According to PBE+U, Eu2ZnGa6Pb4 (space group I4/mmm) has a calculated E_CBM − E_VBM over the mesh k-points only (may exceed the true Eg, taken as 0 if below 0.1 eV) of 0.00 eV.

According to MS2, Hf2P3I3 (space group Pm, no. 6) has a mean density of states in a window of roughly ±0.2 eV centred on EF of 0.174 states/eV per atom.

According to PET-MAD-S 1.6 (machine-learned potential), InAlNSb (space group R3m, no. 160) has a lowest optical phonon frequency at Γ (imaginary shown as negative) of 69.91 cm-1.

At the rVV10 level, TaNbS4 (space group P-6m2, no. 187) (+2.4% (0001) biaxial strain) shows a perpendicular strain ε⊥ along the (0001) normal of -1.298 %.

At the PBE level, wurtzite CdSe (space group P6_3mc, no. 186) shows a volume per atom of 30.1 Å³ per atom. As measured, CdSe (P63mc) has a volume of 28.05 Å³/atom (diffraction).

At the PBEsol level, a 2D slab of CdI2 (+1.5% equibiaxial in-plane strain) shows a mean nearest-neighbour distance of 2.989 Å, a thickness d from the bottommost to the topmost atom of 3.359 Å, a shortest center-to-vertex distance in the Cd coordination polyhedron of 2.989 Å and a maximum distance from Cd to its first-shell neighbors of 2.989 Å.

According to LDA, Ti2IrCu (space group P2_1/m, no. 11) has a calculated density of 10.43 g cm⁻³, a mean nearest-neighbour distance of 2.517 Å, a cell parameter a of 6.374 Å, a unit cell dimension b of 3.009 Å, a c of 6.633 Å and a conventional-cell β of 118.3 degrees.

At the PBE level, Ta5Nb3C8 (space group R3m, no. 160) shows a calculated bandgap of 0.00 eV.

At the MACE-MPA-0 (machine-learned potential) level, TiNbCu4 (space group F-43m) shows a bulk modulus of 145 GPa.

According to PET-OMAD-S (machine-learned potential), Nb2AsP (space group Imm2, no. 44) has an arithmetic mean of the Voigt and Reuss shear moduli of 84.79 GPa, a polycrystalline Young's modulus (Hill) of 217.5 GPa, a Poisson's ratio from the Hill-averaged bulk and shear moduli of 0.282, a longitudinal acoustic velocity (polycrystalline average) of 6.152 km s⁻¹, a polycrystalline transverse sound velocity of 3.388 km s⁻¹ and an elastic Debye temperature θD of 442.5 K.

At the PET-OMat-S (machine-learned potential) level, LiBiF6 (space group R-3, no. 148) shows a volume per atom of 15.1 Å³ per atom. In experiments on it, the volume is 13.55 Å³/atom (diffraction).

At the SevenNet-0 (machine-learned potential) level, HfZrRe2Si2 (space group P-62m) shows a volume per atom of 16.1 Å³ per atom.

According to PBEsol, BaHfNi4Al6 (space group P6/mmm, no. 191) (-2% [1-100] uniaxial strain) has a volume per atom of 15.8 Å³ per atom.

At the HSE06 level, In5Ga3Te8 (space group C2) (+0.75% shear strain between [100] and [010]) shows a calculated direct band gap of 0.900 eV.

At the r²SCAN level, BaAgNi2F7 (space group Imma, no. 74) shows a max. atomic spin moment ms of 1.760 μB.

At the PBEsol level, AlTaO4 (space group Cmc2_1, no. 36) (-0.75% (001) biaxial strain) (remark: doubtful) shows a me* of 2.15 m₀.

According to revTPSS, ZrTaTi2Si4 (space group Pmmm, no. 47) has a calculated bandgap of 0.00 eV.

According to HSE06@PBE, Hf2ZrSiSe8 (space group Cm) has a calculated direct band gap of 1.210 eV.

According to GFN1-xTB (tight binding), Zr2SnPtS8 (space group C2/m, no. 12) (-1.2% (100) biaxial strain) (remark: doubtful: the gap is so narrow that the bands may be inverted) has a me* of 0.47 m₀.

According to PBE, CoNi2AgAl4 (space group P4/mmm, no. 123) has a calculated bandgap of 0.00 eV.

At the PBE level, In5PAs4 (space group Cm, no. 8) shows an E_form of -0.24 eV atom⁻¹.

At the PBEsol level, AgTaP2 (space group R-3m, no. 166) (P = 2.5 GPa) (remark: doubtful: the k-mesh, or the interpolation on it, may be too coarse) shows a mean density of states in a window of roughly ±0.2 eV centred on EF of 0.347 states/eV per atom.

At the MACE-MPA-0 (machine-learned potential) level, IrCo3Si4 (space group R3, no. 146) ((0001) in-plane biaxial strain of -3%, no out-of-plane cell relaxation) (remark: without LO-TO splitting) shows an ω_max(Γ) of 469 cm-1.

At the PET-OMat-S (machine-learned potential) level, SrFe2SnO6 (space group P4/mmm) (remark: without LO-TO splitting) shows an ω_max(Γ) of 561 cm-1.

At the rev-vdW-DF2 level, TaWSe4 (space group P-6m2, no. 187) shows a volume per atom of 21.3 Å³ per atom.

According to HSE06@PBE, Cd6SeSTe4 (space group C222, no. 21) has a calculated bandgap of 1.21 eV.

At the PET-OMat-S (machine-learned potential) level, Zr2SbN2 (space group I4/mmm) (at 2 GPa) shows a volume per atom of 17.6 Å³ per atom.

At the PBE+D3(BJ) level, Ga3AlAs2Sb2 (space group Pmm2, no. 25) (remark: doubtful: it includes the strain energy of another functional's geometry) shows an E_form of -0.18 eV atom⁻¹.

According to PBEsol, LiTaO3 (space group P4/mbm, no. 127) (remark: without LO-TO splitting) has an ω_max(Γ) of 898 cm-1.

According to r²SCAN, Ga4Sb3As (space group R3m, no. 160) (remark: doubtful) has a mean density of states in a window of roughly ±0.2 eV centred on EF of 0.020 states/eV per atom.

According to r²SCAN, 3C-GeC (+2.4% [111] uniaxial strain) has a strain energy Es of 9.293 meV/atom and a tension-positive uniaxial stress of 10.24 GPa.

At the r²SCAN level, ScAg (space group P4/nmm, no. 129) (remark: without LO-TO splitting) shows an ω_max(Γ) of 209 cm-1.